Simulation summary

rhombohedral silver tantalate in No. 161 / DFT (r2SCAN) / calculated electronic band gap: 2.25 eV
Pd2ZrIn in Fm-3m / vdW-DF2 / enthalpy of formation: -0.59 eV per atom
monoclinic disilver telluride / B3LYP / calculated minimum direct energy gap: 0.43 eV
cubic ScF3 (scandium(III) fluoride) in No. 221 / revPBE+D3 / volume per atom: 16.8 Å³ per atom [experiment: volume 16.15 Å³/atom (300 K, diffraction)]
Cs2CuCl4 in Pnma / hybrid DFT (HSE06) / spin magnetic moment of Cu: 0.68 Bohr magnetons
B27 titanium monosilicide / OFR2 / lattice constant a: 6.483 angstrom / unit cell dimension b: 3.626 angstrom / lattice parameter c: 4.971 angstrom [experiment: a = 6.55, b = 3.64, c = 4.99 Å (published cell of synthetic TiSi, on the paper's own axes)]
Ca4GdO(BO3)3 in Cm / DFT (PBEsol) / orientation-averaged shear modulus G: 42.0 GPa / aggregate Young's modulus: 111 GPa / ν (polycrystalline): 0.323 / c11: 168 GPa / c12: 67.8 GPa / c13: 82.6 GPa
B20 cobalt monosilicide / revTPSS / enthalpy of formation: -0.73 eV per atom [experiment: formation enthalpy -0.52 eV/atom (298 K)]
monoclinic Co2Na7O6 in No. 15 / PBE0 / volume per atom: 14.3 Å³ per atom [experiment: volume 14.47 Å³/atom (diffraction)]
monoclinic AuCl3 (auric chloride) in No. 14 / hybrid DFT (HSE06) / calculated minimum direct energy gap: 2.85 eV
cubic Co3S4 (cobalt(II,III) sulfide) in No. 227 / r2SCAN+rVV10 / spin magnetic moment of Co: 1.95 Bohr magnetons
monoclinic Li2WO6Te in No. 14 / r2SCANh / enthalpy of formation: -1.99 eV per atom